Formula & Space group & Case & experiment & Method & Remark & Result \\
\hline
orthorhombic Fe$_{3}$NiB$_{2}$ & No. 42 & - & - & PET-OMat-S (machine-learned potential) & - & Debye temperature from elastic wave velocities 613.2 K \\
monoclinic MgPt$_{5}$Pd$_{2}$ & No. 12 & - & - & SCAN+rVV10 & - & DOS within ~0.4 eV of E$_{F}$ 0.861 states/eV per atom \\
monoclinic NaC$_{2}$O$_{2}$ & No. 14 & point defect K$_{\mathrm{Na}}$, 1-in-8 replacement & - & SevenNet-l3i5+D3(BJ) (machine-learned potential) & - & energy of substitution -0.09 eV \\
tetragonal Ti$_{2}$NbCN$_{2}$ (110) surface & No. 139 & film thickness 8.6 Å & - & r2SCAN-L & - & workfunction 3.07 eV \\
monoclinic Ta$_{3}$Mo & No. 11 & - & - & BEEF-vdW & - & DOS within ~0.2 eV of E$_{F}$ 0.914 states/eV per atom \\
triclinic In$_{2}$Ga$_{4}$P$_{3}$As$_{3}$ & No. 1 & point defect Mg$_{\mathrm{In}}$ (next to 2 As and 2 P), 1-in-4 replacement & - & DFT (LDA) & doubtful: it includes the strain energy of another functional's geometry & energy of substitution -0.13 eV \\
tetragonal MnAg$_{3}$S$_{4}$ (100) surface & No. 121 & film thickness 5.6 Å & - & SevenNet-0 (machine-learned potential) & - & surface energy 0.25 J/m2 \\
monoclinic ScW$_{5}$ & No. 12 & - & - & r2SCAN+rVV10 & - & E$_{form}$ 0.13 eV atom⁻¹ \\
orthorhombic TaPt$_{2}$Pd & No. 59 & point defect Hf$_{\mathrm{Ta}}$, 1-in-8 replacement & - & rev-vdW-DF2 & - & DOS within ~0.4 eV of E$_{F}$ 0.475 states/eV per atom \\
trigonal Ga$_{2}$AlP$_{2}$As & No. 156 & - & - & evGW0@r2SCAN & - & calculated largest gap near E$_{F}$ 1.844 eV; calculated E$_{gap}$ (HOMO-LUMO) 1.844 eV \\
tetragonal Nb$_{2}$CrRu (110) surface & No. 123 & film thickness 8.7 Å & - & WC & - & workfunction 4.22 eV \\
orthorhombic NbVO$_{5}$ & No. 62 & point defect S$_{\mathrm{O}}$ (site 4 of 4), 1-in-20 replacement & - & DFT (r2SCAN) & - & calculated largest gap near E$_{F}$ 1.490 eV; calculated E$_{gap}$ (HOMO-LUMO) 1.490 eV \\
ullmannite-type IrBiTe (001) surface & - & film thickness 9.8 Å & - & DFT (r2SCAN) & - & surface energy 0.88 J/m2 \\
orthorhombic BeSiN2 & Pna21 & (010) surface, 14.4 Å film & - & hybrid DFT (HSE06) & - & IP 7.20 eV \\
rhombohedral STO (SrTiO$_{3}$) & No. 148 & (10-11) face, film thickness 13.3 Å & SrTiO3 (cubic perovskite, Pm-3m): ionisation energy = 7.5 eV ((001) face, photoelectron spectroscopy) & DFT (r2SCAN) & - & IP 4.95 eV \\
Cd3Hg2S3Se2 & C2 & (100) surface, 4.7 Å film & - & DFT (r2SCAN) & - & surface energy 0.41 J/m2 \\
Z-phase NbCrN & - & - & - & DFT (r2SCAN) & - & E$_{form}$ -0.81 eV atom⁻¹ \\
tetragonal LaVO4 & I41/amd & H substituting for O, 3.12% H & - & DFT (r2SCAN) & - & total spin magnetic moment of the cell 1 μB; largest on-site spin moment 0.721 μB \\
LaFe$_{2}$Si & - & (11-20) film, ~8 Å thick, indexed on the ordered crystal's axes & - & HSE12s & - & calculated band gap E$_{g}$ 0.00 eV \\
orthorhombic Mg$_{2}$CdS$_{2}$Se & No. 36 & - & - & PET-MAD-S 1.6 (machine-learned potential) & - & compression modulus 55 GPa \\
rhombohedral IrRh$_{2}$In$_{4}$ (10-11) surface & No. 166 & film thickness 11.5 Å & - & r2SCAN+SOC & - & workfunction 4.19 eV \\
tetragonal BaMgAsF (100) surface & No. 129 & film thickness 13.1 Å & - & N12-SX & - & IP 3.89 eV \\
MgYAl & - & (10-10) film, about 9 Å thick, with La for the outermost Y & - & DFT (PBEsol) & - & workfunction 3.04 eV \\
tetragonal TaMo$_{23}$Ir$_{8}$ & No. 119 & - & - & rev-vdW-DF2 & - & DOS within ~0.4 eV of E$_{F}$ 1.057 states/eV per atom \\
hexagonal sodium peroxide (NaO) & No. 194 & (11-20) face, film thickness 9.2 Å & - & DFT (PBEsol) & - & surface energy 0.74 J/m2 \\
L12 PtCu$_{3}$ & - & point defect Ca$_{\mathrm{Cu}}$, 1-in-24 replacement & - & optPBE-vdW & doubtful: it includes the strain energy of another functional's geometry & energy of substitution -0.47 eV \\
rhombohedral MgGa$_{2}$SnO$_{6}$ & No. 146 & neutral point defect Sn$_{\mathrm{Mg}}$, 40-atom host supercell & - & hybrid DFT (HSE06) & - & calculated largest gap near E$_{F}$ 3.095 eV; calculated E$_{gap}$ (HOMO-LUMO) 1.153 eV \\
CsNiCl3-type caesium cadmium bromide & - & - & optical gap = 4.1 eV (experimental value quoted from earlier work) & DSH & - & calculated largest gap near E$_{F}$ 5.817 eV; calculated E$_{gap}$ (HOMO-LUMO) 5.817 eV \\
monoclinic CaPdSi & No. 14 & point defect In$_{\mathrm{Pd}}$, 1-in-8 replacement & - & DFT (r2SCAN) & - & energy of substitution 1.64 eV \\
trigonal Eu$_{2}$O$_{2}$S & No. 164 & neutral point defect Va$_{\mathrm{S}}$, 30-atom host supercell & - & hybrid DFT (HSE06) & - & total spin magnetic moment of the cell 74 μB; largest on-site spin moment 6.139 μB \\
hexagonal Sr$_{3}$FeN$_{3}$ & No. 176 & point defect Ba$_{\mathrm{Sr}}$, 1-in-12 replacement & - & MACE-MPA-0 (machine-learned potential) & - & energy of substitution 0.46 eV \\
silver tetrachloroaurate (AgAuCl$_{4}$) & - & neutral point defect Va$_{\mathrm{Cl}}$ (1-fold site) in a sheet, 36-atom host supercell, chemical potentials taken from the elemental phases & - & DFT (r2SCAN) & doubtful: a label or description may not fit the structure that was computed & formation enthalpy 1.62 eV \\